{"compound": "beta-GaSe", "space_group": "P63/mmc", "method": "GLLB-SC", "calculated energy band gap [eV]": 1.9, "experiment": "band gap 2.0 eV"}
{"compound": "Al4CuCo2Ru", "space_group": "I4/mmm, tetragonal", "system": "biaxial ε∥ = +0.75%, (001) plane", "method": "GGA-PBEsol", "calculated energy band gap [eV]": 0.0}
{"compound": "NiVLa2O6", "space_group": "R-3, rhombohedral", "system": "biaxial ε∥ = +1%, (0001) plane", "method": "r²SCAN", "remark": "not the ground state", "calculated energy band gap [eV]": 0.6}
{"compound": "SnSeTe", "space_group": "P1, triclinic", "method": "rev-vdW-DF2", "calculated energy band gap [eV]": 0.0}
{"compound": "Pt3PdSe8", "space_group": "R-3, rhombohedral", "system": "biaxial ε∥ = +1.6%, (0001) plane", "method": "r²SCAN", "calculated energy band gap [eV]": 0.0}
{"compound": "SnLa2SrO6", "space_group": "R3, rhombohedral", "system": "biaxial ε∥ = +1%, (0001) plane", "method": "GGA-PBEsol", "calculated energy band gap [eV]": 3.3}
{"compound": "Ta6W5Co", "space_group": "Immm", "method": "HISS", "calculated energy band gap [eV]": 0.0}
{"compound": "MoBiN3", "space_group": "Ama2, orthorhombic", "system": "[100] axis strained uniaxially by +2%", "method": "RS-DDH", "calculated energy band gap [eV]": 1.2}
{"compound": "C5H8N4O4", "space_group": "Cc, monoclinic", "method": "r²SCAN+D4", "calculated energy band gap [eV]": 3.8}
{"compound": "wurtzite CuH", "method": "optB88-vdW", "calculated energy band gap [eV]": 0.5}
{"compound": "Tl3RbI4", "space_group": "Cmmm, orthorhombic", "method": "DSH", "calculated energy band gap [eV]": 3.7}
{"compound": "In2Ir2Rh4BC", "space_group": "I4/mmm, tetragonal", "method": "r²SCAN", "calculated energy band gap [eV]": 0.0}